Formula; Space group; System; Method; Remark; Atomic volume [A^3/atom]; experiment
Cu2MnSiSe4; I-42m; -0.8% biaxial strain in the (001) plane; HSE06; -; 22.0; -
rhombohedral LuFeO3; R-3c; -; PBEsol; doubtful; 10.1; LuFeO3 (Pnma): volume 10.94 Å³/atom (diffraction)